Computed values

With HSEsol, we obtain for K₂LiLuP₂ (Ibam) a computed smallest direct band-gap energy Eg,dir of 2.11 eV, a density of 3.39 g cm⁻³ and an energy relative to competing phases of 14 meV atom⁻¹.

With DFT (r2SCAN), we obtain for TiCu₄Be (Cmc2₁) a density of 7.35 g cm⁻³, an energy relative to competing phases of 26 meV atom⁻¹, an atomization energy per atom of 4.11 eV/atom and a D(EF) of 0.13 per eV per atom.

With DFT (r2SCAN), we obtain for TbAgS₂ (P4̄2₁m) a formation energy from the elements of -1.6 eV/atom.

With r2SCAN+rVV10, we obtain for NiCoTe₄ (P2/m) a volume of 23 A^3/atom.

Calculations on Na₄HgSb₂ (R3̄m) with DD-RSH-CAM with spin-orbit coupling yield an offset of the lowest direct gap above the band gap calculated with DD-RSH-CAM of 0.26 eV.

With DFT (r2SCAN), we obtain for CaAlSi (Pnma) a magnetic moment per atom of 0.0 μB per atom.

With rev-vdW-DF2, we obtain for ZrSiTe (P4/nmm) a volume of 22 A^3/atom. As measured, it has a volume of 21.58 Å³/atom (diffraction).

Calculations on TiTc₂O₆ (P3̄1m) with hybrid DFT (HSE06) yield a largest local moment of 1.55 μB and a magnetic polarization J of 0.00 T.

Calculations on RbTaS3 (P63mc) with hybrid DFT (HSE06) yield a computed smallest direct band-gap energy Eg,dir of 0.81 eV.

With DFT (r2SCAN), we obtain for Pb₂GeC₁₂F₆ (P1) a formation energy from the elements of -1.0 eV/atom.

With DFT (r2SCAN), we obtain for Li₂TlFeO₄ (I4̄2m) a density of 5.83 g cm⁻³, an energy relative to competing phases of 55 meV atom⁻¹ and an atomization energy per atom of 4.22 eV/atom.

Calculations on V₂Be₃Si (Cmcm) with PBEsol, harmonic yield a lowest zone-centre optic phonon wavenumber calculated with PBEsol (negative when imaginary) of 218 cm^-1, a highest zone-centre vibrational frequency in PBEsol neglecting LO–TO splitting of 770 cm^-1, a PBEsol frequency of the softest cell-doubling mode (negative values denote imaginary modes) of 140 cm^-1, a GGA-PBEsol frequency of the leading phonon instability (negative, 0 if absent) of 0 cm^-1, a highest phonon frequency calculated with PBEsol of 770 cm^-1 and a ⟨ωph⟩ from PBEsol of 414 cm^-1.

Calculations on SrB₆O₁₀ (P1) with DFT (r2SCAN) yield a formation energy from the elements of -2.6 eV/atom.

Calculations on Cs6Cu4O9 (Cm) with DFT (r2SCAN) yield a magnetic moment per atom of 0.0 μB per atom.

Calculations on Ag₂S (P4₂/nnm) with hybrid DFT (HSE06) yield a computed E_gap of 1.5 eV. In the lab, Ag2S (low-temperature monoclinic, P21/c) shows a band gap of 1.0 eV (298 K).

With DFT (r2SCAN), we obtain for Ir₂SiS₃ (P2₁) a magnetic moment per atom of 0.0 μB per atom.

With r2SCAN+rVV10, we obtain for Ca₂ScInSe₄ (Cmmm) a formation energy from the elements of -1.8 eV/atom.

Calculations on KLaZr₂S₆ (C2/m) with DFT (r2SCAN) yield a compression modulus of 24 GPa.

With DFT (r2SCAN), we obtain for Ta3MoB8 (Fmmm) a formation energy from the elements of -0.6 eV/atom.

With DFT (PBE), we obtain for Ba2Cr2Se3S (Pm) a magnetic moment per atom of 0.0 μB per atom.

With DFT (r2SCAN), we obtain for L21 Cu₂ZrIn a density of 8.49 g cm⁻³, an atomization energy per atom of 4.25 eV/atom and a D(EF) of 0.32 per eV per atom.

Calculations on ZnAlCrO4 (P-4m2) with r2SCAN+U yield a computed E_gap of 3.8 eV.

Calculations on NiCuAl₃ (P2₁/m) with DFT (r2SCAN) yield a magnetic moment per atom of 0.0 μB per atom.

With DFT (PBEsol), we obtain for Er2TiRe2Si3 (Cmcm) a volume of 16 A^3/atom.